First-principles data

## CuGeS₃ (space group P2₁/m, no. 11), temperature: 600 K
r2SCAN+rVV10 results
frequency below which heat is carried in 100 nm grains (50%): 74 cm-1
frequency below which heat is carried in 100 nm grains (90%): 145 cm-1

## IrTe₂ (space group C2/m, no. 12)
r2SCAN results
plasma energy: 2.1 eV
root mean square Fermi speed: 0.49 ×10⁶ m/s
coupling weighted logarithmic mean phonon energy: 13 meV
coupling weighted root mean square phonon energy: 16 meV
lambda times mean square phonon energy: 28 meV²
phonon energy below which half of lambda lies: 14 meV
experimental value: IrTe2 (P-3m1): plasma energy 4.84 eV (single crystal, in the basal plane, 300 K, reflectance)

## CrNa₂H₂F₈ (space group C2/m, no. 12)
r2SCAN+U results
mean phonon frequency (Na): 173 cm-1
mean phonon frequency (Cr): 380 cm-1
mean phonon frequency (H): 1562 cm-1
mean phonon frequency (F): 293 cm-1

## MnNa₂SiO₄ (space group Pc, no. 7)
r2SCAN+U results
nearest neighbours (Si–O): 1.64 Å
nearest neighbours (Mn–O): 2.03 Å
nearest neighbours (Na–O): 2.24 Å

## LaSeF (space group P6̄m2, no. 187), holes
HSE06 with spin–orbit coupling results
highest power factor over relaxation time (with a coefficient of at least 100 microvolt per K, 300 K): 6.0 ×10¹⁰ W/(m K² s)

## GaLaOS₂ (space group Pca2₁, no. 29)
r2SCAN results
rms displacement at 298 K (O, a): 0.082 Å
rms displacement at 298 K (O, b): 0.094 Å
rms displacement at 298 K (O, c): 0.081 Å
rms displacement at 298 K (S, a): 0.102 Å
rms displacement at 298 K (S, b): 0.090 Å
rms displacement at 298 K (S, c): 0.096 Å

## MnP-type IrSi (space group Pnma, no. 62), XPS Si 2p signal, reference: silicon, in space group 227
r2SCAN results
binding energy from the Fermi level: 99.41 eV
binding energy shift: 0.62 eV
initial state part of the shift: 0.71 eV
screening part of the shift: -0.10 eV

## P2-type CoNaO₂
r2SCAN+U results
highest polar longitudinal frequency: 680 cm-1